First-principles data

1. NbSiC2 (space group P63mc): PBE density of states N(E) averaged over approximately E$_F$ ± 0.2 eV 0.428 states/eV per atom
2. Ta$_3$CN$_2$ (space group Amm2, #38): PBEsol density of states N(E) averaged over approximately E$_F$ ± 0.2 eV 0.223 states/eV per atom
3. NiMn (space group R-3m, #166): PBEsol (remark: doubtful) density of states N(E) averaged over approximately E$_F$ ± 0.2 eV 1.670 states/eV per atom, mean Fermi velocity ⟨v$_F$⟩ 2.763 10⁵ m/s
4. Mn$_2$PtNi$_5$ (space group Cmmm, #65), +1% [100] uniaxial strain: PBEsol density of states N(E) averaged over approximately E$_F$ ± 0.2 eV 1.057 states/eV per atom, near-E$_F$ spin polarization 11.03 %, highest spin moment of any atom 3.171 μB, ΔE vs. the undeformed cell 0.594 meV per atom, uniaxial tensile stress (negative in compression) 1.756 GPa
5. RhCuAl$_4$ (space group I422, #97), +2% strain along [001], no Poisson relaxation: PBEsol (remark: doubtful: the k-mesh, or the interpolation on it, may be too coarse) density of states N(E) averaged over approximately E$_F$ ± 0.2 eV 0.390 states/eV per atom
6. RuCoGa$_2$ (space group Fm-3m, #225): LDA (remark: doubtful) density of states N(E) averaged over approximately E$_F$ ± 0.2 eV 0.416 states/eV per atom
7. PbSnBi$_2$ (space group R3m, #160): PBE (remark: doubtful) density of states N(E) averaged over approximately E$_F$ ± 0.2 eV 0.244 states/eV per atom
8. Nb$_2$TiRe (space group P2/m, #10): PBEsol density of states N(E) averaged over approximately E$_F$ ± 0.2 eV 1.026 states/eV per atom, mean Fermi velocity ⟨v$_F$⟩ 4.029 10⁵ m/s
9. zinc silicon nitride (ZnSiN$_2$) (space group P-6m2, #187): r2SCAN+rVV10 density of states N(E) averaged over approximately E$_F$ ± 0.2 eV 0.256 states/eV per atom, mean Fermi velocity ⟨v$_F$⟩ 5.125 10⁵ m/s
10. C40 vanadium disilicide: PBEsol density of states N(E) averaged over approximately E$_F$ ± 0.2 eV 0.586 states/eV per atom
11. terbium arsenide (TbAs) (space group Fm-3m, #225), +1% [110] uniaxial strain: PBEsol density of states N(E) averaged over approximately E$_F$ ± 0.2 eV 3.026 states/eV per atom, mean Fermi velocity ⟨v$_F$⟩ 0.478 10⁵ m/s, near-E$_F$ spin polarization -95.64 %, highest spin moment of any atom 5.799 μB, ΔE vs. the undeformed cell 0.668 meV per atom, uniaxial tensile stress (negative in compression) 1.028 GPa [expt.: unstrained TbAs (Fm-3m): ordered moment = 7.7 μB (powder, for Tb, neutron diffraction)]
12. bcc nickel: PBEsol density of states N(E) averaged over approximately E$_F$ ± 0.2 eV 1.690 states/eV per atom, mean Fermi velocity ⟨v$_F$⟩ 2.669 10⁵ m/s, near-E$_F$ spin polarization -56.12 %, highest spin moment of any atom 0.508 μB [expt.: Ni (fcc, Fm-3m): ordered moment = 0.6 μB (for Ni, 0 K, neutron diffraction)]